Computed values

vdW-DF3-opt2 predicts that Pb substituting for Si (6-fold site) in Sc2ZrNi4Si4 in Immm (1 in 16) has a DOS near E_F (about ±0.4 eV) of 0.552 states/eV per atom.

Measurements on MgTiO3 (R-3) find a Debye temperature of 687 K (from elastic constants, from the density and sound velocities measured by Liebermann). Measurements on MgTiO3 (ilmenite structure, R-3) find a longitudinal speed of sound of 8.38 km/s (polycrystal) and a transverse speed of sound of 4.49 km/s (polycrystal). rigid-ion Morse (force field) predicts that LiNbO3-type MgTiO3 in R3c, rhombohedral has a second-order elastic constant C44 of 97.96 GPa, a Poisson's ratio (Voigt–Reuss–Hill average) of 0.274, a polycrystalline longitudinal sound velocity of 9.266 km s⁻¹, a speed of sound (shear waves, polycrystal) of 5.170 km s⁻¹ and a Debye temperature from elastic wave velocities of 788.1 K.

In the lab, CrMnAs (Cu2Sb type, P4/nmm) shows an ordered moment of 3.14 μB (for Mn, M(II) site, mainly Mn). HSEsol gives tetragonal CrMnAs in P4/nmm, tetragonal a DOS near E_F (about ±0.4 eV) of 0.090 states/eV per atom and a maximum site-projected spin moment of 4.369 μB.

DSH predicts that orthorhombic NaAuO2 in Cmcm, orthorhombic has a calculated largest energy gap near the Fermi level of 4.410 eV and a calculated E_LUMO − E_HOMO of 4.410 eV.

DD-RSH-CAM gives vacancy-ordered double perovskite K2TiCl6 a calculated largest energy gap near the Fermi level of 5.407 eV and a calculated E_LUMO − E_HOMO of 5.407 eV.

sX-LDA predicts that a (10-11) film of AlB2 (about 10 Å thick) has an E_vac − E_F of 4.4 eV.

HSE06 gives cubic IrRhZnSi (110) in F-43m, cubic (10.4 Å film) an E_vac − E_F of 5.1 eV.

HSE06 gives a sheet of HgGaTeI (remark: doubtful) an EA of 3.6 eV.

r2SCAN predicts that orthorhombic CuBiS2 (100) in Fdd2, orthorhombic (3.8 Å film) has an E_surf of 0.1 J/m^2.

AM05 gives LiBaBiI3Cl3 in P1 (remark: doubtful: it includes the strain energy of another functional's geometry) an energy of mixing ΔE_mix (reference states: LiBaBiCl6 and LiBaBiI6, both in space group P312) of -1.029 meV atom⁻¹.

HSE06 gives monoclinic Pt2ZnSi2 (110) in C2/m, monoclinic (12.4 Å film) (remark: doubtful: it includes the strain energy of another functional's geometry) an E_surf of 1.4 J/m^2.

MACE-MPA-0 (machine-learned potential) predicts that a Mo_Zr (q = 0) center in cubic Zr2MoRh in Fm-3m, cubic (32-atom cell, from the pure elements) has an E_form of 1.1 eV.

PET-OMAD-S (machine-learned potential) predicts that hexagonal Ta4Cu3 in P6/mmm, hexagonal has a second-order elastic constant C44 of 69.32 GPa, a Poisson's ratio (Voigt–Reuss–Hill average) of 0.308, a polycrystalline longitudinal sound velocity of 4.476 km s⁻¹, a speed of sound (shear waves, polycrystal) of 2.356 km s⁻¹ and a Debye temperature from elastic wave velocities of 318.8 K.

OFR2 gives cubic Fe2Pt in Fd-3m, cubic a DOS near E_F (about ±0.4 eV) of 0.680 states/eV per atom, a spin polarization near the Fermi level of -11.33 % and a maximum site-projected spin moment of 2.635 μB.

PBEsol predicts that the (11-20) surface of CaAuSb in P63mc (9.3 Å film) has an ionization potential of 3.7 eV.

OFR2 predicts that a P_C center in hexagonal Nb4C2SiGe in P-6m2, hexagonal (1 in 8) (remark: doubtful: it includes the strain energy of another functional's geometry) has a substitution energy of 0.8 eV.

r2SCAN predicts that monoclinic Sr2LaAl2Ge4 in C2/m, monoclinic has a density of 5.093 g/cm^3, a nearest-neighbor distance averaged over all atoms of 2.747 Å, an a-axis lattice constant of 12.29 Å, a b of 4.218 Å, a cell length c of 8.934 Å and a β (conventional cell) of 112.0 deg.

r2SCAN gives an Ir_Pt center in orthorhombic LaPtAl in Pnma, orthorhombic (1 in 8) an a-axis lattice constant of 7.236 Å, a b of 4.548 Å, a cell length c of 7.905 Å, a mean dopant-site bond length (CN = 9) of 2.906 Å and a relative variation of the volume per atom of -0.422 %.

SevenNet-0 (machine-learned potential) gives a Bi_As (q = 0) center in tetragonal Pd5BiAs in P4/mmm, tetragonal (28-atom cell, from the pure elements) an E_form of 1.1 eV.

HSE06 gives a neutral Al-on-Ga antisite (site 4 of 4) in InGa4Al2As7 in R3m (42-atom cell) a calculated largest energy gap near the Fermi level of 1.142 eV and a calculated E_LUMO − E_HOMO of 1.142 eV.

HSE06 predicts that orthorhombic Sr3As2 (010) in Immm, orthorhombic (8.9 Å film) has a nearest-neighbor distance averaged over all atoms of 3.047 Å, a separation of the film's two opposite outermost atomic planes of 6.524 Å and a shortest interatomic contact of 2.962 Å.

PBEsol gives hexagonal MgHf4InN2 (11-20) in P-6m2, hexagonal (8.0 Å film) a DOS near E_F (about ±0.2 eV) of 0.651 states/eV per atom.

r2SCAN predicts that GaAl4B3P8 in Cm has a calculated largest energy gap near the Fermi level of 1.069 eV and a calculated E_LUMO − E_HOMO of 1.069 eV.

rVV10 predicts that SiTe in Cmc21 has a heat of formation of 0.0 eV/atom.